Simulation summary

- TiWAs2 (Imm2, No. 44): rSCAN volume per atom 16.4 Å3/atom
- BaMn3Ni6P5 (P63/mmc, No. 194): DFT (PBE) net spin moment 0.00 μB/atom
- Pt3TeSSe4 (Cm), at 3 GPa: r2SCAN+D3(BJ) lattice parameter along the a axis 11.79 Å, b 3.744 Å, unit-cell edge length c 8.182 Å, theoretical density 9.782 g/cm^3, mean NN distance 2.487 Å, distance from selenium to the closest atom in its first coordination shell 2.504 Å
- Pb2SnTiO6 (I4/m, No. 87), +2% biaxial strain in the (100) plane, other dimensions held: DFT (PBE) (remark: doubtful) energy difference ΔE with respect to the unstrained lattice 10.70 meV/atom
- HfTiSe4 (I-4m2): DFT (PBE) formation enthalpy -1.03 eV/atom
- Cu6InSn (P4/mmm): MACE-MPA-0 (machine-learned potential) C44 49.49 GPa
- nickeline (nickel monoarsenide): DFT (r2SCAN) formation enthalpy -0.31 eV/atom [expt.: formation enthalpy = -72 kJ/mol, or -0.373 eV/atom (hexagonal, 298 K)]
- W5Mo2 (Fmmm, No. 69): PET-OMat-S (machine-learned potential) B0 280 GPa
- PbSiO4 (I41md, No. 109): MACE-MPA-0 (machine-learned potential) volume per atom 11.5 Å3/atom
- B4N3As (Pmm2, No. 25): hybrid DFT (HSE06) calculated bandgap energy 1.16 eV
- Sn3PO4F3 (R3), +0.5% biaxial strain in the (0001) plane: HSE06@PBE calculated minimum vertical band gap 5.050 eV [expt.: Sn3PO4F3 (R3): optical gap = 4.31 eV (at room temperature, by diffuse reflectance, on a powder)]
- SrCaTi2O6 (Fm-3m, No. 225): DFT (r2SCAN) lattice parameter along the a axis 7.761 Å, theoretical density 4.539 g/cm^3, mean NN distance 2.101 Å
- MnFe4Ni5 (P2/m, No. 10): DFT (PBE) net spin moment 1.49 μB/atom
- NaBa3BiO6 (R-3c, No. 167), +2% uniaxial strain along [1-100]: MACE-MPA-0 (machine-learned potential) volume per atom 18.2 Å3/atom
- Sr2ZrFeO6 (Fm-3m, No. 225): DFT (r2SCAN) DOS near EF (about ±0.2 eV) 0.382 states/eV per atom, electron spin polarization in an energy window around EF -99.98 %, largest on-site spin moment 1.770 μB
- B20 nickel monosilicide (P213, No. 198): DFT (LDA) DOS near EF (about ±0.2 eV) 0.321 states/eV per atom
- ScInAl2N4 (I-4, No. 82), -2% biaxial strain in the (001) plane: DFT (PBEsol) calculated minimum vertical band gap 2.821 eV
- AuGaO2 (P4/mmm, No. 123): vdW-DF2 mean Fermi velocity ⟨vF⟩ 1.946 10⁵ m/s
- TaNb4N5 (P-6m2), -1.2% biaxial strain in the (11-20) plane: DFT (PBE) DOS near EF (about ±0.2 eV) 0.098 states/eV per atom
- SnSeTe (P3m1, No. 156), -2.25% uniaxial strain along [1-100]: DFT (LDA) volume per atom 26.4 Å3/atom
- Cu3Al (Pmmn, No. 59), +0.5% biaxial strain in the (010) plane: DFT (PBE) longest Al bond length in the first coordination shell 2.629 Å, out-of-plane strain normal to (010) -0.416 %
- Pb2ZrTiO6 (P4mm): hybrid DFT (HSE06) calculated bandgap energy 3.78 eV
- Ti3MoS8 (P-6m2), +2.4% uniaxial strain along [11-20]: DFT (r2SCAN) (remark: doubtful) DOS near EF (about ±0.4 eV) 0.202 states/eV per atom
- AgScF4 (R-3m): DFT (PBE) calculated bandgap energy 2.48 eV
- HfNb3Si4 (Pmmn, No. 59): PET-OMAD-S (machine-learned potential) formation enthalpy -0.45 eV/atom
- Ta2O4Te (C2/m, No. 12), at 6 GPa: DFT (PBEsol) (remark: doubtful) DOS near EF (about ±0.2 eV) 0.118 states/eV per atom
- Pb2SSe, atomically thin sheet: hybrid DFT (HSE06) calculated bandgap energy 1.81 eV
- SnMgSTe (Pmn21, No. 31): DFT (LDA) volume per atom 25.6 Å3/atom
- WO3 (P4/nmm): rev-vdW-DF2 C33 207.6 GPa, C44 61.38 GPa, VRH Poisson's ratio 0.263, longitudinal sound speed in the polycrystalline material 6.636 km s⁻¹, polycrystalline transverse sound velocity 3.763 km s⁻¹, Debye temperature from elastic constants 518.1 K [expt.: WO3 (phase not stated): Debye temperature = 380 K (1 to 55 K, calorimetric, heat capacity)]
- InGaPAs (Pm, No. 6): PET-OMat-S (machine-learned potential) volume per atom 25.1 Å3/atom
- TaNbP2 (C2/m, No. 12): rSCAN (remark: doubtful: it includes the strain energy of another functional's geometry) formation enthalpy -0.65 eV/atom
- silicon(IV) oxide (SiO2) (C2/c, No. 15), -3% uniaxial strain along [010]: MACE-MPA-0+D3(BJ) (machine-learned potential) energy difference ΔE with respect to the unstrained lattice 2.208 meV/atom, uniaxial stress (tension positive) -1.770 GPa